First-principles data

crystal & space group & case & method & remark & result & measured \\
\hline
KMgBi & P4/nmm & +2.25% [100]/[001] shear strain & PBE+D3 & - & calculated bandgap 0.45 eV & unstrained KMgBi (P4/nmm): band gap 0.02 eV (single crystal, 5.2 K, scanning tunnelling spectroscopy) \\
Mo$_{2}$N & R$\bar{3}$m & - & LDA & - & density of states within about 0.2 eV of the Fermi energy 0.583 states/eV per atom; mean magnitude of the group velocity on the Fermi surface 3.993 10⁵ m/s & - \\
BAlNSb & R3m & at 4 gigapascals & PBEsol & - & density of states within about 0.2 eV of the Fermi energy 0.184 states/eV per atom & - \\
ordered Ta$_{0.5}$Nb$_{0.5}$C & P$\bar{6}$m2 & -0.75% equibiaxial strain in (0001) & PBE & - & strain along the (0001) plane normal 0.269 % & - \\
IrOTe & P3m1 & - & LDA (VWN) & - & density of states within about 0.2 eV of the Fermi energy 1.077 states/eV per atom; mean magnitude of the group velocity on the Fermi surface 2.274 10⁵ m/s & - \\
Mg$_{2}$ZrTiO$_{6}$ & P4mm & - & PBEsol & - & theoretical density 3.589 g/cm3; mean nearest-neighbour distance 1.918 Å; cell parameter a 5.362 Å; lattice parameter c 4.566 Å; mean bond length between the Mg site and its 12 nearest neighbours 2.704 Å & - \\
Pb$_{2}$SiN$_{4}$ & Pm & - & PET-OMAD-S (machine-learned potential) & - & ΔH$_{f}$ 0.45 eV/atom & - \\
WMoS3Se & P3m1 & +3% biaxial strain in the (0001) plane, other dimensions held & PBE+D3(BJ) & doubtful & mean clamped-ion dielectric constant 12.84; directionally averaged long-wavelength refractive index 3.584 & - \\
Ga2AsSb & P-4m2 & on the lattice of In2AsSb & PBEsol & - & mean nearest-neighbour distance 2.706 Å; mean bond length between the Ga site and its 4 nearest neighbours 2.733 Å & - \\
ordered Sn$_{0.2}$Si$_{0.8}$C & R3m & - & PET-MAD-S 1.6+D3(BJ) (machine-learned potential) & - & Hill-averaged shear modulus G$_{H}$ 149.7 GPa; isotropic Young's modulus in the Voigt–Reuss–Hill (VRH) scheme 359.0 GPa; second-order elastic constant C$_{11}$ 419.1 GPa; second-order elastic constant C$_{12}$ 107.9 GPa; second-order elastic constant C$_{13}$ 62.37 GPa; second-order elastic constant C$_{33}$ 484.0 GPa & - \\
Ga$_{4}$NPSb$_{2}$ & R3m & at 1 gigapascals & PBE & - & density of states within about 0.2 eV of the Fermi energy 0.156 states/eV per atom & - \\
TaWN & P3m1 & - & LAK & - & V/N 13.0 A^3/atom & - \\